Simulation summary

| Compound | Symmetry | Case | Method | Remark | Net moment [μB/atom] | expt. |
|---|---|---|---|---|---|---|
| MnSn6 intermetallic | No. 63 | - | SCAN+rVV10 | - | 0.54 | - |
| hexagonal terbium(III) oxide | - | -1% biaxial strain in the (0001) plane | PBEsol | - | 2.40 | - |
| Co3GeTe2 | No. 194 | - | rev-vdW-DF2 | - | 0.18 | - |
| iron disilicide | No. 191 | - | TM | - | 0.83 | - |
| RuNi2Pt2Pd intermetallic | No. 123 | -1% biaxial strain in the (001) plane | LDA | - | 0.19 | - |
| NaFe2BiO6 (sodium iron bismuth oxide) | No. 146 | spins alternating (0001) planes | LDA | - | 0.20 | - |
| hexagonal iron germanide | No. 191 | -1.5% uniaxial strain along [0001] | PBEsol | - | 0.62 | FeGe (P213): net moment = 0.5 μB/atom (on a bulk sample) |
| FeNi8Ag2 intermetallic | No. 12 | - | PBEsol | - | 0.65 | - |
| Co5SnAs2 | Immm | - | optB86b-vdW | - | 0.15 | - |
| MgAg2MoSe4 | I-4 | - | HSE06 | not the ground state | 0.25 | - |
| Fe2NiB | I-4 | -0.5% uniaxial strain along [001] | HSE06 | - | 1.56 | - |
| Fe6Ga2Al intermetallic | No. 12 | - | PBEsol | - | 1.47 | - |
| manganese diboride | No. 191 | - | r2SCAN | - | 0.00 | saturation moment per atom = 0.0633 μB (AlB2 type) |
| Co4AgAl5 | P4/mmm | - | HSE06 | - | 0.32 | - |
| V2MoS6 | P-1 | on the lattice of V2MoSe6 | r2SCAN+rVV10 | - | 0.20 | - |
| Sc3CoIn2 intermetallic | No. 123 | at 5 GPa | WC | - | 0.01 | - |
| YRu2Hg3 intermetallic | No. 191 | - | PBEsol+SOC | - | 0.27 | - |
| PtNi6Cu intermetallic | No. 123 | - | r2SCAN | - | 0.59 | - |
| Ba3Mn2FeO9 (barium manganese iron oxide) | No. 156 | +1.5% biaxial strain in the (0001) plane, other dimensions held | PBEsol | - | 0.27 | - |
| RaSrCaFeO6 | F-43m | - | HSE06 | - | 0.40 | - |
| Y5ScFe2O2 (yttrium scandium iron oxide) | No. 38 | on the lattice of Y5ScGa2O2 | HSE06 | - | 0.37 | - |
| Co2NiAg3 intermetallic | No. 156 | - | LDA | - | 0.65 | - |
| Cu2P2O7 | P21/c | - | CAM-B3LYP | - | 0.18 | - |
| TiCr2S6 | C2/m | - | HSE06 | - | 0.50 | - |
| Co4Ni3 intermetallic | No. 8 | - | r2SCAN | - | 1.33 | - |
| VBSbO | No. 129 | - | PBEsol | - | 0.63 | - |
| CrRuFeAl | F-43m | - | PBEsol+SOC | - | 0.24 | - |
| Sc2MnCo3 intermetallic | No. 164 | on the lattice of Sc2MnRh3 | rVV10+SOC | - | 0.80 | - |
| Fe6IrPtAl8 intermetallic | No. 139 | - | vdW-DF-C09 | doubtful | 0.19 | - |
| NiAl2 intermetallic | No. 225 | on the lattice of PdAl2 | r2SCAN | - | 0.00 | - |
| CrFe5Al2 intermetallic | No. 139 | - | LDA | - | 0.44 | - |
| NpRh2Ge2 (neptunium rhodium germanide) | No. 139 | +1.5% biaxial strain in the (110) plane | LDA (VWN) | - | 0.83 | - |